compound  space group  case  theory  remark  result  expt.
Zr2VRe  R-3m  -  HSEsol  -  density of states within about 0.4 eV of the Fermi level 0.427 states/eV per atom; largest spin moment on one atom 2.632 μB  -
ZnSe  R3m  -2% biaxial strain in the (0001) plane  PET-OMat-S (machine-learned potential)  without LO-TO splitting  highest zone-center phonon frequency 232 cm-1  unstrained ZnSe (zinc blende, F-43m): highest zone-centre phonon = 205 cm⁻¹ (powder, 300 K, Raman scattering)